DFT results

Formula  Space group  System  Theory  Remark  Highest Γ-point phonon frequency [cm^-1]  lab value
NbCr$_{3}$C$_{4}$  No. 42  -  PET-OMat-S (machine-learned potential)  without LO-TO splitting  760  -
InTe  -  two-dimensional crystal, lattice parameters set to InSe values  SevenNet-l3i5 (machine-learned potential)  without LO-TO splitting  198  -
Rh2Ni  P-3m1  -  PBEsol  without LO-TO splitting  268  -
K2Au  P6/mmm  -  AM05  without LO-TO splitting  156  -
Ti$_{3}$Ni$_{4}$  No. 139  -  PBEsol  without LO-TO splitting  261  -
Zn$_{2}$SiAs$_{3}$  No. 8  -  MACE-MPA-0 (machine-learned potential)  without LO-TO splitting  374  -
CuAlSeTe  No. 160  -  PET-OMat-S (machine-learned potential)  without LO-TO splitting  318  -
C6H2F4  P21/c  at 6 GPa  HSE06+D3(BJ)  without LO-TO splitting  3337  -
YAgTe$_{2}$  No. 12  -  PBEsol  without LO-TO splitting  172  -
KHCl2  P21/m  -  rev-vdW-DF2  without LO-TO splitting  2203  -
L12 TiPd$_{3}$  -  -  r2SCAN  without LO-TO splitting  214  -
CrTe2  -  sheet  PBEsol  without LO-TO splitting  230  -
Au4AgSn  Cmmm  -  PBEsol  without LO-TO splitting  149  -
Ru$_{3}$Pt$_{2}$Ni  No. 12  -  HSE06  without LO-TO splitting  252  -
Fe$_{2}$CdSi  No. 123  -  MACE-MPA-0 (machine-learned potential)  without LO-TO splitting  325  -
BaMg$_{2}$Si$_{2}$O$_{7}$  No. 15  -  r2SCAN  without LO-TO splitting  1042  -
CaLaPt$_{2}$Si$_{4}$  No. 38  -  PBEsol  without LO-TO splitting  382  -
LaNi$_{2}$Ga  No. 194  -  r2SCAN  without LO-TO splitting  243  -
EuAuTeF  P4/nmm  -  PBEsol  without LO-TO splitting  242  -
tetragonal CaTiO3  I4/mcm  +1.5% uniaxial strain along [110], other dimensions held  MACE-MPA-0 (machine-learned potential)  without LO-TO splitting  803  -
Mg2FeH6  Fm-3m  +2.25% shear strain between [110] and [001]  MACE-MPA-0 (machine-learned potential)  without LO-TO splitting  1911  unstrained Mg2FeH6 (Fm-3m): highest zone-centre phonon = 1873 cm⁻¹ (Raman and inelastic neutron scattering)
PbCu$_{2}$O$_{3}$  No. 65  -  PBEsol  without LO-TO splitting  584  -
Fe$_{7}$Si$_{2}$O$_{12}$  No. 15  -  MACE-MPA-0 (machine-learned potential)  doubtful; without LO-TO splitting  761  -
MoMnIrGe  No. 216  -  LDA  without LO-TO splitting  242  -